DFT results

DFT (PBEsol) gives MgCu2SnTe4 [I-42m, No. 121] (remark: without LO-TO splitting) a highest zone-center phonon of 268 cm-1.
DFT (PBEsol) gives Ti5MoSi2 [P-4m2] (remark: without LO-TO splitting) a highest zone-center phonon of 327 cm-1.
SevenNet-0 (machine-learned potential) gives Pb3Se4 [Pbam, No. 55] (remark: without LO-TO splitting) a highest zone-center phonon of 143 cm-1.
PET-OMAD-S (machine-learned potential) predicts that ordered CaCuSi0.5Ge0.5 [P-6m2, No. 187] (keeping the Ca2Zn2SiGe lattice) (remark: without LO-TO splitting) has a highest zone-center phonon of 257 cm-1.
DFT (PBEsol) gives ordered InSb0.75P0.25 [Cm, No. 8] (uniaxially strained by +2% along [001]) (remark: without LO-TO splitting) a highest zone-center phonon of 277 cm-1.
DFT (PBEsol) predicts that VMnGa [I4mm, No. 107] (uniaxially strained by +1.5% along [001]) (remark: without LO-TO splitting) has a highest zone-center phonon of 346 cm-1.
DFT (PBEsol) predicts that PdCoO2 delafossite (remark: without LO-TO splitting) has a highest zone-center phonon of 687 cm-1. Experimentally, it has a highest zone-centre phonon of 730 cm⁻¹ (delafossite, single crystal).
DFT (PBEsol) gives Au8OF6 [R-3, No. 148] (remark: without LO-TO splitting) a highest zone-center phonon of 366 cm-1.
DFT (r2SCAN) gives K2MgBrClI2 [Immm, No. 71] (remark: without LO-TO splitting) a highest zone-center phonon of 271 cm-1.
DFT (PBEsol) predicts that Sr2CuZnO4 [P4/mmm, No. 123] (biaxial ε_∥ = +1%, (001) plane) (remark: without LO-TO splitting) has a highest zone-center phonon of 749 cm-1.
MACE-MPA-0 (machine-learned potential) predicts that B19 TiPt [Pmma] (-1% biaxial strain in the (001) plane) (remark: without LO-TO splitting) has a highest zone-center phonon of 232 cm-1.
DFT (PBEsol) predicts that TiTa3Nb4 [P4/mmm, No. 123] (remark: without LO-TO splitting) has a highest zone-center phonon of 212 cm-1.
MACE-MPA-0 (machine-learned potential) predicts that SrLaRu [Cmcm, No. 63] (remark: without LO-TO splitting) has a highest zone-center phonon of 113 cm-1.
vdW-DF2 predicts that SrPbSO6 [P312] (on the lattice of CaPbSO6) (remark: without LO-TO splitting) has a highest zone-center phonon of 664 cm-1.
r²SCAN+D3(BJ) predicts that BiScO3 [R-3, No. 148] (remark: without LO-TO splitting) has a highest zone-center phonon of 582 cm-1.
PET-OMAD-S (machine-learned potential) gives Ga6P3AsSb2 [P3m1] (remark: without LO-TO splitting) a highest zone-center phonon of 356 cm-1.
PET-OMAD-S (machine-learned potential) gives rutile (TiO2) (remark: without LO-TO splitting) a highest zone-center phonon of 779 cm-1. In experiments on TiO2 (P42/mnm), the highest zone-centre phonon is 828 cm⁻¹ (300 K, polarised Raman).
DFT (r2SCAN) gives ordered Ge0.75Si0.25 [R3m, No. 160] (remark: without LO-TO splitting) a highest zone-center phonon of 400 cm-1.
PET-OMat-S (machine-learned potential) gives MgMn2Se2Te [Imm2] (on the lattice of MgZn2Se2Te) (remark: without LO-TO splitting) a highest zone-center phonon of 288 cm-1.
SevenNet-0 (machine-learned potential) gives MgHfAu2 [Fm-3m, No. 225] (keeping the MgHfPd2 lattice) (remark: without LO-TO splitting) a highest zone-center phonon of 228 cm-1.
PET-MAD-S 1.6 (machine-learned potential) predicts that WVCSi [Pmm2, No. 25] (remark: without LO-TO splitting) has a highest zone-center phonon of 682 cm-1.
PET-OMAD-S (machine-learned potential) predicts that WSTe [F-43m, No. 216] (remark: without LO-TO splitting) has a highest zone-center phonon of 415 cm-1.
MACE-MPA-0 (machine-learned potential) gives Ti3Cu4 [I4/mmm, No. 139] (uniaxially strained by +1% along [001]) (remark: without LO-TO splitting) a highest zone-center phonon of 283 cm-1.
DFT (PBEsol) gives Ga4Al3P3Sb4 [R3m, No. 160] (remark: without LO-TO splitting) a highest zone-center phonon of 423 cm-1.
DFT (r2SCAN) predicts that ordered Cd0.75Zn0.25Se0.75Te0.25 [Pm, No. 6] (biaxial ε_∥ = -0.8%, (010) plane) (remark: without LO-TO splitting) has a highest zone-center phonon of 211 cm-1.
DFT (PBEsol) gives MnNi5 [Cmmm, No. 65] (applied [100]–[010] shear of +3.38%) (remark: without LO-TO splitting) a highest zone-center phonon of 293 cm-1.
rev-vdW-DF2 predicts that GeO2 [P-3m1, No. 164] (remark: without LO-TO splitting) has a highest zone-center phonon of 590 cm-1. As measured, GeO2 (rutile, P42/mnm) has a highest zone-centre phonon of 870 cm⁻¹ (B2g Raman).
PET-MAD-S 1.6+D3(BJ) (machine-learned potential) predicts that MgPb2I6 [C2/m, No. 12] (uniaxially strained by +1.5% along [010]) (remark: without LO-TO splitting) has a highest zone-center phonon of 205 cm-1.
DFT (r2SCAN) gives MgHfIr2 [Fm-3m, No. 225] (remark: without LO-TO splitting) a highest zone-center phonon of 311 cm-1.
PET-MAD-S 1.6 (machine-learned potential) gives MgZn2SSe2 [Cm, No. 8] (remark: without LO-TO splitting) a highest zone-center phonon of 340 cm-1.
DFT-LDA predicts that GaF [Imma, No. 74] (remark: without LO-TO splitting) has a highest zone-center phonon of 367 cm-1.
DFT (PBEsol) predicts that Pd2Si [I4/mmm, No. 139] (remark: without LO-TO splitting) has a highest zone-center phonon of 310 cm-1.